DFT results

Crystal  Space group  System  Theory  Remark  Result  experiment
(110)-oriented BaCa surface  Pm$\bar{3}$m  16.4 Å film  PET-OMat-S (machine-learned potential)  -  surface energy 0.24 J/m^2  -
(11$\bar{2}$0)-oriented BiSb surface  R3m  8.8 Å film  LDA  doubtful: the gap is so narrow that the bands may be crossed or inverted  calculated band-gap energy 0.08 eV  -
(11$\bar{2}$0)-oriented AlCu surface  P$\bar{6}$m2  12.4 Å film  LDA  doubtful: it includes the strain energy of another functional's geometry  surface energy 1.29 J/m^2  -
AgInTe$_2$  I$\bar{4}$2d  -  PBEsol  -  incompressibility 45 GPa  bulk modulus 29.6 GPa (chalcopyrite)
VTaC2  R-3m  (10-10) surface, 4.4 Å film  MACE-MPA-0 (machine-learned potential)  -  surface energy 3.03 J/m^2  -
Sn$_4$GeC$_3$  P$\bar{4}$3m  -  PBE  -  calculated band-gap energy 0.00 eV  -
In$_4$AlSb$_5$  Cm  -  r2SCAN  -  a-axis lattice constant 15.17 Å; length of lattice vector b 4.584 Å; length of lattice vector c 11.20 Å  -
quartz (SiO$_2$)  P3$_2$21  (0001) facet, 7.3 Å film  r2SCAN  -  mean nearest-neighbour distance 1.577 Å; film thickness (nucleus to nucleus) 6.473 Å; minimum nearest-neighbour distance 1.513 Å  -
(11$\bar{2}$0)-oriented GaAl$_2$As$_3$ surface  P3m1  6.0 Å film  LDA  doubtful: it includes the strain energy of another functional's geometry  surface energy 0.95 J/m^2  -
C  -  N substituting for C in a sheet, under +1.5% of biaxial strain in its plane, 12.5% N  RPBE  doubtful  calculated width of the largest electronic gap close to E$_F$ 0.557 eV  -
monoclinic KO3Cl  P21/m  (010) surface, 11.2 Å film  r²SCAN+D3(BJ)  -  E$_{vac}$ − E$_{VBM}$ 7.02 eV  -
V$_4$GaS$_8$  F$\bar{4}$3m  -  MACE-MPA-0 (machine-learned potential)  -  volume per atom 17.7 Å³/atom  volume 17.34 Å³/atom (diffraction)
C15 NbCo2  Fd-3m  Ti substituting for Nb, 1 in 8  PBE  -  substitution energy -0.41 eV  -
zinc-blende TiC  F-43m  neutral H interstitial, 32-atom cell, Ti-rich  r2SCAN  doubtful: it includes the strain energy of another functional's geometry  formation energy 0.05 eV  -
(100)-oriented rutile TiO$_2$ surface  P4$_2$/mnm  9.2 Å film  optB86b-vdW  -  calculated band-gap energy 2.43 eV  bulk TiO2 (rutile, P42/mnm): band gap 3.0 eV (bulk)
Sc$_5$AlN$_6$  C2/m  -  PBE  -  incompressibility 203 GPa  -